Ga2Al3As5 [Cm], external pressure of 2 GPa; optB88-vdW; calculated band gap Eg: 1.46 eV
TaNbC [Fmmm]; HISS+SOC; DOS within ~0.2 eV of EF: 0.312 states/eV per atom
CdHgS2 [P3m1]; DFT (PBEsol) (remark: doubtful: the gap is so narrow that the bands may be crossed or inverted); calculated minimum vertical band gap: 0.117 eV
W [Im-3m], +2.25% uniaxial strain along [110]; PET-MAD-S 1.6 (machine-learned potential); average volume per atom: 16.1 Å^3/atom [observed: unstrained W (Im-3m): volume 15.85 Å³/atom (diffraction)]
InAlPSb [Pmm2], on the lattice of InGaPSb; evGW@r2SCAN; calculated minimum vertical band gap: 1.093 eV
Al3InSb4 [P-43m]; LAK; mixing energy relative to InSb and AlSb in the F-43m structure: 11.62 meV per atom
RhCu2Ga [P4/mmm]; HSE06 hybrid DFT; bulk modulus: 167 GPa
Pt2Al3 [I4/mmm]; BEEF-vdW; DOS within ~0.2 eV of EF: 0.267 states/eV per atom; direction-averaged Drude plasma frequency: 6.197 eV; basal-plane Drude plasma energy ħω_p: 7.277 eV; intraband plasma frequency ωp (E ∥ c): 3.047 eV; direction-averaged resistivity scaling figure of merit (ρ0λ): 13.39 10⁻¹⁶ Ω m²; basal-plane ρλ: 9.687 10⁻¹⁶ Ω m²
Ba4N2FBr [R-3m]; PET-MAD-S 1.6 (machine-learned potential) (remark: without LO-TO splitting); highest Γ-point phonon frequency: 399 cm-1
LaAgZnSb2 [P3m1]; r2SCAN meta-GGA (remark: doubtful: the gap is so narrow that the bands may be inverted); average electron effective mass: 0.29 mₑ
SrIr3Ga2 [P6/mmm]; HSE06 hybrid DFT (remark: doubtful); DOS within ~0.2 eV of EF: 0.507 states/eV per atom
BaSnO2 [Pmmn], cell parameters taken from SrSnO2; HSE06 hybrid DFT; calculated minimum vertical band gap: 1.989 eV
Nb2VMn3 [P4/mmm]; SOGGA (remark: without LO-TO splitting); highest Γ-point phonon frequency: 344 cm-1
ZnHfN2 [I-42d]; DFT (PBEsol) (remark: without LO-TO splitting); highest Γ-point phonon frequency: 750 cm-1
Cs2SnHgBr6 [R-3]; HSE06 hybrid DFT; unit-cell edge length a: 8.115 Å; lattice constant c: 19.71 Å; density ρ: 4.718 g/cc; mean NN distance: 3.031 Å; minimum distance from Cs to its nearest neighbors: 3.811 Å; maximum first-shell bond length around cesium: 4.305 Å
Sr2Ag3In [Cm], external pressure of 3 GPa; r2SCAN meta-GGA; frequency of the lowest Γ-point optical mode (negative values denote imaginary frequencies): 64.36 cm-1
RbK2P [Fm-3m]; DFT (PBEsol); E_form: -0.18 eV/atom
LiSc2TaO6 [R3]; optPBE-vdW (remark: doubtful); hole effective mass (harmonic mean over directions): 3.262 mₑ
Ga2AlAs3 [I-4m2], +2% (001) biaxial strain, out-of-plane dimension fixed; r2SCAN meta-GGA; mean NN distance: 2.486 Å; minimum distance from As to its nearest neighbors: 2.485 Å; maximum first-shell bond length around arsenic: 2.492 Å
Ba2TaNO3 [Cmcm]; DFT (PBEsol); calculated minimum vertical band gap: 0.990 eV
TiPtHg [P4/nmm]; HSE06 hybrid DFT (remark: without LO-TO splitting); highest Γ-point phonon frequency: 266 cm-1
RbNaCdTe2 [I-4m2]; DFT (PBEsol); hole effective mass (harmonic mean over directions): 0.304 mₑ; isotropic shear modulus μ (Hill approximation): 8.37 GPa; Hill Young's modulus EH: 21.83 GPa; c11: 39.21 GPa; c12: 9.59 GPa
NaBaSF [P4/nmm], uniaxial [001] strain of +2.4%; HSE06 hybrid DFT; calculated band gap Eg: 4.27 eV
AlB7P8 [P3m1]; WC (remark: doubtful: it includes the strain energy of another functional's geometry); mixing energy relative to BP and AlP in the P63mc structure: 143.9 meV per atom
Ag2Zn3Al [R-3m]; DFT (PBEsol); DOS within ~0.2 eV of EF: 0.266 states/eV per atom; direction-averaged Drude plasma frequency: 6.425 eV; basal-plane Drude plasma energy ħω_p: 5.769 eV; intraband plasma frequency ωp (E ∥ c): 7.567 eV; direction-averaged resistivity scaling figure of merit (ρ0λ): 12.35 10⁻¹⁶ Ω m²; basal-plane ρλ: 15.96 10⁻¹⁶ Ω m²
CdCu2O3 [Pmmn]; DFT (PBEsol); E_form: -0.72 eV/atom
W2InGaO8 [Imm2], external pressure of 4.5 GPa; r2SCAN meta-GGA; DOS within ~0.4 eV of EF: 0.436 states/eV per atom
MgZn4S5 [R-3m]; r2SCAN meta-GGA; E_form: -0.88 eV/atom
SrPbHf2O6 [Imm2]; DFT (PBEsol); average volume per atom: 13.6 Å^3/atom
ScRuGa [Cmcm]; DFT (PBEsol); bulk modulus: 98 GPa
BaPbCdO2Cl2 [Cm]; r2SCAN meta-GGA; calculated band gap Eg: 3.23 eV
Ca2VO3 [Immm]; vdW-DF-cx (remark: doubtful); average electron effective mass: 1.09 mₑ